Calculated properties

Calculations on ZrSnSeS2 (Pnma) with r²SCAN+rVV10 yield a formation enthalpy of -1.26 eV/atom.

With r2SCAN, we obtain for BaLa3Ru7IrB8 (P-1) a formation enthalpy of -0.55 eV/atom.

With r2SCAN, we obtain for Zr3NbAl2 (P-3m1) a formation enthalpy of -0.37 eV/atom.

Calculations on SnAs3 (R-3m) with r²SCAN+rVV10 yield a formation enthalpy of -0.01 eV/atom.

Calculations on Mg4Nb2O9 (P-3c1) with r2SCAN yield a formation enthalpy of -3.02 eV/atom. When it is measured, the formation enthalpy is -4424 kJ/mol (powder, DSC heat of reaction of MgO with Nb2O5).

Calculations on K6Tl3Hg10VS20 (C2) with r²SCAN+rVV10 yield a formation enthalpy of -0.59 eV/atom.

Calculations on ScInAl2O6 (Pna21) with r2SCAN yield a formation enthalpy of -3.02 eV/atom.

With r²SCANh, we obtain for Sr16UW7O40 (P1) a formation enthalpy of -2.99 eV/atom.

Calculations on Y3Ga3Ir2O12 (Ia-3d) with r2SCAN yield a formation enthalpy of -2.42 eV/atom.

With r2SCAN, we obtain for Cs2RbAl3Si3 (P63/mcm) a formation enthalpy of -0.07 eV/atom.

With PBEsol, we obtain for Na3SbO4 (P2/c) a formation enthalpy of -1.69 eV/atom. In the lab, Na3SbO4 (phase not stated) shows a formation enthalpy of -352 kcal/mol (298 K).

With r²SCAN+rVV10, we obtain for Cs2C12Te3 (Pm) a formation enthalpy of -0.22 eV/atom.

With r2SCAN, we obtain for Al4GeP3 (P-43m) a formation enthalpy of -0.42 eV/atom.

Calculations on NaNi2AlO6 (Cc) with r²SCAN+U+rVV10 yield a formation enthalpy of -1.62 eV/atom.

Calculations on hexagonal MnSb with r2SCAN yield a formation enthalpy of -0.23 eV/atom. As measured, it has a formation enthalpy of -50 kJ/mol (298 K, thermochemical tables).

Calculations on LiMn2Si (F-43m) with r2SCAN yield a formation enthalpy of -0.24 eV/atom.

Calculations on Zr6CuAu2 (P-62m) with r2SCAN yield a formation enthalpy of -0.27 eV/atom.

With HSE06, we obtain for calcite-type GaBO3 a formation enthalpy of -2.23 eV/atom.

With r2SCAN, we obtain for SrCaSiO4 (P2_1/c) a formation enthalpy of -3.31 eV/atom.

Calculations on AgCuO2 (C2/m) with r2SCAN yield a formation enthalpy of -0.48 eV/atom.

With r²SCAN+U, we obtain for Mg3V2O8 (P21/c) a formation enthalpy of -2.74 eV/atom.

With r2SCAN, we obtain for HfBi (P4/nmm) a formation enthalpy of -0.15 eV/atom.

With r²SCAN+U, we obtain for AlWO5 (C2/c) a formation enthalpy of -2.26 eV/atom.

Calculations on SnS (P2_1/m) with r²SCAN+rVV10 yield a formation enthalpy of -0.50 eV/atom. When SnS (Pnma) is measured, the formation enthalpy is -100 kJ/mol (298 K).

With r2SCAN, we obtain for AgZnF4 (Pc) a formation enthalpy of -1.94 eV/atom.

Calculations on BiRhTi4Sn14O40 (P-1) with r²SCANh yield a formation enthalpy of -2.05 eV/atom.

With r2SCAN, we obtain for BSb (P6_3mc) a formation enthalpy of 0.31 eV/atom.

With r2SCAN, we obtain for V3O (C2/m) (no spin) a formation enthalpy of -1.12 eV/atom.

With r²SCAN+rVV10, we obtain for Na2Sc3Mg3B10 (P3m1) a formation enthalpy of -0.49 eV/atom.

With r²SCANh, we obtain for GaAl4Cr2V5O18 (P-1) a formation enthalpy of -2.87 eV/atom.

With r2SCAN, we obtain for Nd2Re3B6 (C2/c) a formation enthalpy of -0.51 eV/atom.

Calculations on KZn7Pd7NbF48 (P1) with r²SCAN0 yield a formation enthalpy of -2.12 eV/atom.